Formula & Symmetry & System & experimental value & Theory & Result \\
\hline
cubic SnNi$_2$Mo & Fm-3m, cubic & +1% biaxial strain in the (001) plane & - & MACE-MPA-0 (machine-learned potential) & average volume per atom 14.2 A^3/atom \\
β-MoSi$_2$ & - & - & MoSi2 (I4/mmm): volume = 13.42 Å³/atom (diffraction) & PBEsol & average volume per atom 13.3 A^3/atom \\
tetragonal Na$_3$AsSe$_4$ & P-42$_1$c, tetragonal & +1.5% biaxial strain in the (001) plane & - & PBEsol & lattice parameter along the a axis 7.386 Å; lattice parameter c 7.223 Å; ρ$_{calc}$ 3.876 g/cm³; nearest-neighbor distance averaged over all atoms 2.590 Å; minimum first-shell coordination distance d$_{min}$ of Na 2.973 Å; maximum first-shell bond length around sodium 3.719 Å \\
WN & I4/mmm & - & WN (P-6m2): volume = 10.23 Å³/atom (diffraction) & PET-OMAD-S (machine-learned potential) & average volume per atom 11.5 A^3/atom \\
tetragonal ordered TiGe$_{0.5}$Si$_{0.5}$ & P4/mmm, tetragonal & at 8 GPa & - & PET-OMat-S (machine-learned potential) & average volume per atom 14.3 A^3/atom \\
tetragonal HfCo$_2$Si$_2$ & I4/mmm, tetragonal & - & - & PBEsol & density of states within about 0.2 eV of the Fermi energy 0.505 states/eV per atom \\
tetragonal InCr$_2$LiF$_8$ & I422, tetragonal & -1.2% biaxial strain in the (001) plane & - & LDA+U & net magnetization 0.67 μB per atom \\
trigonal ordered In$_{0.5}$Ga$_{0.5}$Sb & P3m1, trigonal & -3% biaxial strain in the (0001) plane & - & PW91 & strain energy 19.43 meV/atom; average in-plane normal stress (+ tensile, − compressive) -3.102 GPa \\